First-principles data

## ruthenium nickel silicide (RuNiSi2) (P4/mmm), at 6 gigapascals
PBEsol results
remark: without LO-TO splitting
ω_max(Γ): 469 1/cm

## GeTi3O8 (R3m), biaxially strained by +2.4% in the (0001) plane
PBEsol results
a: 5.967 angstrom
lattice constant c: 27.82 angstrom
crystal density: 1.999 g/cm^3
mean NN distance: 1.782 angstrom
shortest Ti nearest-neighbour distance: 1.788 angstrom
maximum distance from Ti to its first-shell neighbors: 1.827 angstrom

## ZrSiTe (P4/nmm), -3% [110] uniaxial strain
PET-OMAD-S+D3(BJ) (machine-learned potential) results
remark: without LO-TO splitting
ω_max(Γ): 338 1/cm

## CuPdNiZn intermetallic (F-43m)
PW91 results
average volume per atom: 12.9 A^3/atom

## rock-salt PbSe (Fm-3m)
rev-vdW-DF2 results
isotropic Poisson ratio (VRH): 0.260
polycrystalline longitudinal sound velocity: 3.307 km/s
polycrystalline shear wave velocity: 1.883 km/s
elastic-constant Debye temperature TD: 202.0 K
experiment: Poisson's ratio 0.291 (isotropic average of measured elastic constants), longitudinal speed of sound 3220 m/s (NaCl type), transverse speed of sound 1750 m/s, or 1.75 km/s (300 K, ultrasonic pulse-echo), Debye temperature 138 K (cubic, single crystal)

## Y3BiO4Se2 (Amm2), biaxially strained by +0.5% in the (010) plane
LDA results
electron effective mass: 0.98 m_0

## ordered In0.6Ga0.4N (R-3m)
MACE-MPA-0 (machine-learned potential) results
Voigt–Reuss–Hill shear modulus: 88.46 GPa
Young's modulus (Voigt–Reuss–Hill average): 227.9 GPa
C11: 307.9 GPa
C12: 133.7 GPa
C13: 96.75 GPa
C33: 346.1 GPa

## SnSe, sheet, +1.5% biaxial strain in its plane
PBE results
electron affinity (EA): 3.48 eV

## SiO2 (P6322), at 8 GPa
PBEsol+D3(BJ) results
remark: without LO-TO splitting
ω_max(Γ): 1346 1/cm
experiment: SiO2 (P42/mnm) at ambient pressure: highest zone-centre phonon 966.2 cm⁻¹ (Raman)

## W3ReS4Se4 (P3m1)
PBE+D3(BJ) results
DOS within ~0.4 eV of EF: 0.236 states/eV per atom

## Pd6Ge2Si (P-62m), +1.2% biaxial strain in the (0001) plane
PBE results
remark: doubtful
strain energy per atom: 2.262 meV per atom

## double perovskite Ba2YNbO6, -4.5% [111] uniaxial strain
PBE results
theoretical lowest direct band-gap energy E_dir: 2.837 eV
experiment: unstrained Ba2YNbO6 (Fm-3m): band gap 3.8 eV (powder, diffuse reflectance)

## Si3Ge2Sn (P3m1)
r²SCAN results
a: 4.032 angstrom
lattice constant c: 9.888 angstrom
crystal density: 4.153 g/cm^3
mean NN distance: 2.410 angstrom
shortest Si nearest-neighbour distance: 2.338 angstrom
maximum distance from Si to its first-shell neighbors: 2.523 angstrom

## cobalt hafnium silicide (Co2HfSi2) (I4/mmm), biaxially strained by +0.8% in the (001) plane
PBEsol results
a: 3.728 angstrom
lattice constant c: 9.492 angstrom
crystal density: 8.875 g/cm^3
mean NN distance: 2.357 angstrom
shortest Hf nearest-neighbour distance: 2.878 angstrom
maximum distance from Hf to its first-shell neighbors: 3.018 angstrom

## Ga2B2N3P (Pmm2), at 6 gigapascals
LDA results
DOS within ~0.2 eV of EF: 0.189 states/eV per atom

## barium mercury nickel oxide (Ba2Hg3Ni7O14) (C2/m)
PBE+U results
magnetization M: 0.15 μ_B/atom